| compound | symmetry | system | functional | remark | result | expt. |
|---|---|---|---|---|---|---|
| GaSe2Sm | Pm | - | PBEsol | - | net magnetic moment μ 1.34 μ_B/atom | - |
| MgS5Sn4 | R-3m | - | MACE-MPA-0 (machine-learned potential) | - | stiffness matrix element C44 35.41 GPa; Poisson's ratio (Voigt–Reuss–Hill average) 0.332; polycrystalline longitudinal sound velocity 4.394 km s⁻¹; transverse elastic wave velocity in the polycrystal 2.203 km s⁻¹; Debye temperature derived from elastic moduli 255.9 K | - |
| AgBiCl2S | Cmcm | - | PBEsol | - | V/N 23.2 Å³/atom | volume 24.02 Å³/atom (diffraction) |
| HfZrMoN2 | R3m | - | PBEsol | - | intrinsic resistivity at 300 K 43.0 μΩ cm | - |
| wolframite-type MgMoO4 | - | -2.4% (001) biaxial strain | PBEsol | - | V/N 10.5 Å³/atom | unstrained MgMoO4 (C2/m): volume 13.23 Å³/atom (293 K, diffraction) |
| AgSSeY | P3m1 | -1% (0001) biaxial strain | r2SCANh | - | calculated min. direct gap 2.796 eV | - |
| CN5V6 | Amm2 | - | optB88-vdW | - | calculated bandgap 0.00 eV | - |
| CCrN2Nb2 | Immm | +1.5% (010) biaxial strain | PBEsol+DMFT | - | maximum PM-phase persistent d-shell moment 2.306 μB; largest unscreened (instantaneous) d-shell local moment 2.761 μB | - |
| Se2W | R3m | at the lattice parameters of WS2 | HSE06 | - | calculated min. direct gap 2.272 eV | unstrained Se2W (2H, P63/mmc): smallest direct gap 1.71 eV (77 K, A exciton transition energy, exciton binding not added) |
| Rb2ThPbS4 | P2/m | - | r2SCAN | - | mean electronic dielectric constant ε_∞ 4.992; n_∞ (orientational average) 2.234 | - |
| O4PtV | I4_1md | - | PBEsol | not the ground state | Debye temperature derived from elastic moduli 513.9 K | - |
| CuHfTa | P4/nmm | - | HSE06 | without LO-TO splitting | highest phonon wavenumber at q = 0 (without LO–TO splitting) 174 cm⁻¹ | - |
| SrRhGe3 | I4mm | at 5 GPa | PBEsol | - | lowest zone-centre optic mode frequency (negative when imaginary) 108.0 cm⁻¹ | - |
| MnNb4 | I4/m | - | HSE06 | - | DOS within ~0.2 eV of E_F 0.764 states/eV per atom; Voigt–Reuss–Hill shear modulus 43.68 GPa; VRH-averaged elastic modulus E 121.8 GPa; stiffness matrix element C11 231.9 GPa; stiffness matrix element C12 173.6 GPa; stiffness matrix element C13 157.9 GPa | - |
| NbSbTa2 | P4_2/mmc | - | HSE06 | - | DOS within ~0.2 eV of E_F 0.268 states/eV per atom | - |
| GaInSc2Sr2 | Imma | - | PET-MAD-S 1.6 (machine-learned potential) | - | V/N 30.3 Å³/atom | - |
| KP2RbZn2 | P-3m1 | - | TASK | - | directional harmonic mean hole mass ⟨1/m_h*⟩⁻¹ 0.258 m0 | - |
| Hf2MoN2V | Pm | - | PBEsol | - | intrinsic resistivity at 300 K 42.0 μΩ cm | - |
| BrPZn2 | I-42d | uniaxially strained by -1.5% along [001], zero transverse strain | PBEsol | - | E_strained − E_unstrained 1.207 meV per atom; longitudinal stress in uniaxial tension (+) or compression (−) -1.133 GPa | - |
| S3Se2TeZn6 | P3m1 | - | HSE06 | - | lowest zone-centre optic mode frequency (negative when imaginary) 32.75 cm⁻¹ | - |
| Cd2Ag3 | Immm | - | r2SCAN | - | ρ 9.892 g/cm^3; average nearest-neighbor distance ⟨d_NN⟩ 2.934 Å; a-axis lattice constant 3.013 Å; unit-cell parameter b 4.084 Å; c-axis lattice parameter 14.96 Å; average nearest-neighbor distance at the 12-coordinate Cd site 2.969 Å | - |
| Pb4S2SeTe | Cm | - | PBEsol | - | lowest zone-centre optic mode frequency (negative when imaginary) 27.96 cm⁻¹ | - |
| PoSe4Te | P2/m | - | PBEsol+D3(BJ)+SOC | doubtful: it includes the strain energy of another functional's geometry | formation energy referenced to the R-3m phases of TeSe2 and PoSe2 0.866 meV per atom | - |
| Pb3PtS7Te | R3m | - | MACE-MPA-0 (machine-learned potential) | - | ΔH_f -0.15 eV per atom | - |